Simulation summary

galena (lead sulfide) (Fm$\bar{3}$m)
functional: r2SCAN+D3
mean atomic volume: 26.2 Å³/atom
observed: volume 25.91 Å³/atom (150 K, diffraction)